1. Bi2Sb4Se6Te3 (space group C2/m), freestanding sheet, 2 layers: r²SCAN+D3(BJ) mean distance to the nearest neighbour 2.863 Å, height between the outermost atoms 17.19 Å, mean spacing of the layers 9.930 Å
2. CHfN2Zr2 (space group Cmcm): PET-MAD-S 1.6 (machine-learned potential) volume 12.3 Å³/atom
3. Ba2PCl (space group R-3m): HSE06@PBE calculated band gap 1.70 eV
4. rock-salt SrO (space group Fm-3m), (001) surface, 15.6 Å film: HSE06@PBE ionization energy 4.85 eV
5. CaBi2O6 (space group Pmn21): DFT-r2SCAN hole mass (harmonic mean over directions) 3.308 m_e
6. CdSb4 (space group P21/c), (010) surface, 12.1 Å film: DFT (LDA) (remark: doubtful: it includes the strain energy of another functional's geometry) surface energy 0.52 J/m2
7. sinoite (N2OSi2), (010) surface, 11.0 Å film: DFT (LDA) ionization energy 6.81 eV
8. Cr3Si-type Mo3Si: DFT-r2SCAN lattice constant a 4.891 Å; vs lab value: a = 4.89 Å (cubic)
9. AlInPSb (space group R3m), (11-20) surface, 8.5 Å film: HSE06@PBE ionization energy 5.39 eV
10. GeSe4Sn (space group C2/m): DFT (LDA) volume 23.3 Å³/atom
11. GaPSe4 (space group I-4), (100) surface, 9.0 Å film: PET-OMat-S (machine-learned potential) surface energy 0.25 J/m2
12. orthorhombic N2SiZn, (100) surface, 10.5 Å film: DFT-PBEsol surface energy 2.08 J/m2
13. C3NbTa2 (space group P-3m1), (10-10) surface, 8.2 Å film: MACE-MPA-0 (machine-learned potential) surface energy 2.96 J/m2
14. B4N3P (space group Cm), (010) surface, 3.9 Å film: DFT-PBEsol surface energy 1.95 J/m2
15. O5Ta2 (space group Cmmm), (010) surface, 19.5 Å film: DFT-r2SCAN (remark: doubtful: it includes the strain energy of another functional's geometry) surface energy 0.79 J/m2
16. HfN3Zr2 (space group Cm), neutral N vacancy (site 6 of 6), 36-atom cell: DFT-r2SCAN density of states within about 0.4 eV of the Fermi level 0.270 states/eV per atom
17. AlNW2 (space group P63/mmc), (10-10) surface, 7.4 Å film: DFT-PBEsol density of states within about 0.2 eV of the Fermi level 0.612 states/eV per atom
18. BaCl6Sr2 (space group P-6): DFT-PBEsol mean electron effective mass 0.57 m_e
19. AgIn2LiTe4 (space group I-4), substitutional Na impurity at the Li site, 1 in 4: DFT-PBEsol substitution energy 0.44 eV
20. trigonal Te (space group P3121), (0001) surface, 4.0 Å film: r²SCAN+D4 work function 4.32 eV; vs lab value: Te (P3121): work function = 4.72 eV
21. Sb2Se2Te (space group R-3m), freestanding sheet, 1 layer: PBE+D3 mean electron effective mass 0.10 m_e
22. Al2N3Y (space group Cmc21), (110) surface, 5.0 Å film: DFT-PBE electron affinity 1.62 eV
23. Ge2IrNi (space group P21/m), (010) surface, 3.6 Å film: PET-OMat-S (machine-learned potential) surface energy 0.97 J/m2
24. MnP-type PdSi (space group Pnma): DFT-PBE volume 15.1 Å³/atom; vs lab value: volume = 14.65 Å³/atom (diffraction)
25. In2STe2 (space group Cm), (010) surface, 6.4 Å film: DFT-PBE surface energy 0.25 J/m2
26. WMoO6 (space group Amm2), sheet, 2 layers: vdW-DF2 calculated band gap 0.00 eV
27. MgCd2ZnS4 (space group P3m1): PW91 hole mass (harmonic mean over directions) 0.512 m_e
28. RuCu2Al6 (space group P-3m1): DFT-r2SCAN density of states within about 0.4 eV of the Fermi level 0.361 states/eV per atom
29. ZrVWC2 (space group R3m), (11-20) surface, 6.2 Å film: DFT-PBEsol density of states within about 0.2 eV of the Fermi level 0.763 states/eV per atom
30. I4PbSn (space group R-3m), substitutional Bi impurity at the Sn site, 1 in 4: PBEsol+D3 (remark: doubtful: the moment doesn't fit the electron count, so bands are partly filled on this k-mesh) net spin moment of the cell 0.554 μB, largest spin moment on one atom 0.322 μB
31. S3Sb2 (space group R-3m), freestanding sheet, 1 layer: SevenNet-l3i5+D3(BJ) (machine-learned potential) cleavage energy 0.43 J/m2
32. GeO4Sn (space group P-421m), (001) surface, 12.2 Å film: DFT-PBEsol electron affinity 5.81 eV